DFT results

We ran DFT-HSE06 on the MnNi₂Al₃(110) surface (space group #123) (d_slab = 4.0 Å) and found that its magnetization M is 0.62 μB/atom. We ran MGGAC on B1 plutonium antimonide and found that its magnetization M is 2.50 μB/atom. Experiment gives it a saturation moment per atom of 0.34 μB (single crystal, 5 K, SQUID magnetization).